Crystal & Space group & System & Method & Remark & Result & experimental value \\
\hline
MnCo2Ge & Fm-3m, no. 225 & at 7.5 GPa & MS2 & - & density of states within about 0.2 eV of the Fermi level 0.328 states/eV per atom; mean Fermi velocity 4.857 10⁵ m/s; spin polarisation near the Fermi level 99.91 %; largest spin moment on one atom 3.056 μB & MnCo2Ge (L21, Fm-3m) at ambient pressure: ordered moment = 3.6 μB (for Mn) \\
Zn4Se3Te & R3m & - & DFT-HSE06 & - & computed band gap 1.49 eV & - \\
InGa7Se6S2 & P3m1 & -1% uniaxial strain along [11-20] & MACE-MPA-0+D3(BJ) (machine-learned potential) & - & lowest optical phonon at the zone centre (negative if imaginary) 10.96 cm⁻¹ & - \\
In10PN & P2/m, no. 10 & on the lattice of Y10PN & DFT-PBEsol & - & density of states within about 0.4 eV of the Fermi level 0.469 states/eV per atom & - \\
LiRuPdIn & F-43m, no. 216 & - & WC & - & density of states within about 0.2 eV of the Fermi level 0.814 states/eV per atom; mean Fermi velocity 3.891 10⁵ m/s & - \\
BaAg2SeTe & P3m1, no. 156 & - & PET-OMAD-S (machine-learned potential) & without LO-TO splitting & top optical phonon 145 cm⁻¹ & - \\
sphalerite-type CdTe & - & - & DFT (LDA) & - & volume 32.6 Å³ per atom & volume = 34.01 Å³/atom (diffraction) \\
NbIrCo2 & P4/mmm, no. 123 & - & HSEsol & - & elastic constant C13 199.1 GPa; elastic constant C33 485.8 GPa; elastic constant C44 220.6 GPa; Poisson's ratio (Hill average) 0.248; longitudinal speed of sound in a polycrystal 6.453 km/s; transverse speed of sound in a polycrystal 3.734 km/s & - \\
TaAu & P4/nmm, no. 129 & +1.2% uniaxial strain along [100] & PET-OMAD-S (machine-learned potential) & - & volume 17.2 Å³ per atom & - \\
Au3TaSe4 & P-43m, no. 215 & - & PET-OMAD-S (machine-learned potential) & - & shear modulus (Hill average) 17.45 GPa; Young's modulus (Hill average) 44.87 GPa; elastic constant C11 63.63 GPa; elastic constant C12 20.59 GPa; elastic constant C44 15.16 GPa; Poisson's ratio (Hill average) 0.286 & - \\
SnSiO4 & Cmmm, no. 65 & -4.5% biaxial strain in the (001) plane & GW (G0W0@r2SCAN) & - & computed smallest direct gap 5.569 eV & - \\
BaReN3 & Cmcm, no. 63 & - & DFT (LDA) & doubtful: it includes the strain energy of another functional's geometry & energy of formation -0.65 eV per atom & - \\
Cs3Bi3SeS5 & Cm, no. 8 & - & DFT-PBEsol & doubtful & static permittivity 34.6 & - \\
B5P3Sb2 & R3m, no. 160 & - & DFT-r2SCAN & - & energy of formation 0.00 eV per atom & - \\
FeCo2In4 & I4/mmm, no. 139 & - & MACE-MPA-0 (machine-learned potential) & - & shear modulus (Hill average) 44.33 GPa; Young's modulus (Hill average) 114.9 GPa; elastic constant C11 129.9 GPa; elastic constant C12 73.16 GPa; elastic constant C13 75.06 GPa; elastic constant C33 142.4 GPa & - \\
ScIrRhGa & F-43m, no. 216 & - & BEEF-vdW & - & bulk modulus 171 GPa & - \\